| crystal | space group | system | theory | result | experiment |
|---|---|---|---|---|---|
| cubic diamond (C) | - | -1.6% biaxial strain in the (001) plane | PBEsol | D_calc 3.647 g/cc; average nearest-neighbor distance ⟨d_NN⟩ 1.526 Å; smallest first-neighbour distance of carbon 1.526 Å; maximum distance from C to its first-shell neighbors 1.526 Å; perpendicular strain ε_⊥ along the (001) normal 0.429 % | unstrained C (diamond, Fd-3m): density = 3.515 g/cm³ (298 K) |
| SrRu2P2 | I4/mmm | - | PBEsol | D_calc 6.568 g/cc; average nearest-neighbor distance ⟨d_NN⟩ 2.500 Å; unit-cell parameter a 4.019 Å; unit cell dimension c 11.01 Å; average of the 4 shortest interatomic distances from the Ru site 2.307 Å | a = 4.033, c = 11.135 Å (diffraction) |
| rock-salt CaSe | - | -1% biaxial strain in the (001) plane | PBEsol | D_calc 3.981 g/cc; average nearest-neighbor distance ⟨d_NN⟩ 2.904 Å; smallest first-neighbour distance of calcium 2.904 Å; maximum distance from Ca to its first-shell neighbors 2.943 Å; perpendicular strain ε_⊥ along the (001) normal 0.324 % | unstrained CaSe (Fm-3m): density = 3.82 g/cm³ |
| wurtzite AgBr | P63mc | - | PBEsol | D_calc 5.397 g/cc; average nearest-neighbor distance ⟨d_NN⟩ 2.655 Å; unit-cell parameter a 4.356 Å; unit cell dimension c 7.032 Å; average of the 4 shortest interatomic distances from the Br site 2.658 Å | AgBr (Fm-3m): density = 6.47 g/cm³ (single crystal, 293 K) |
| cubic MoSTe | F4̄3m | - | PBEsol | D_calc 6.509 g/cc; average nearest-neighbor distance ⟨d_NN⟩ 2.505 Å; unit-cell parameter a 10.14 Å; average of the 3 shortest interatomic distances from the Mo site 2.350 Å | - |
| rhombohedral GaBr₃ | R3̄c | - | PBEsol | D_calc 5.038 g/cc; average nearest-neighbor distance ⟨d_NN⟩ 2.555 Å; unit-cell parameter a 6.396 Å; unit cell dimension c 17.27 Å; average of the 2 shortest interatomic distances from the Br site 2.555 Å | GaBr3 (orthorhombic): density = 3.69 g/cm³ (298 K) |
| trigonal HfWSi | P3m1 | - | PBEsol | D_calc 12.43 g/cc; average nearest-neighbor distance ⟨d_NN⟩ 2.546 Å; unit-cell parameter a 3.269 Å; unit cell dimension c 5.635 Å; average of the 3 shortest interatomic distances from the W site 2.473 Å | - |
| TaW | P4/nmm | 2 + 2 superlattice | PBEsol | D_calc 18.32 g/cc; average nearest-neighbor distance ⟨d_NN⟩ 2.758 Å; unit-cell parameter a 3.195 Å; unit cell dimension c 6.478 Å; mean separation ⟨d⟩ between tungsten and its 8 closest neighbors 2.758 Å; mean separation ⟨d⟩ between tantalum and its 8 closest neighbors 2.803 Å | - |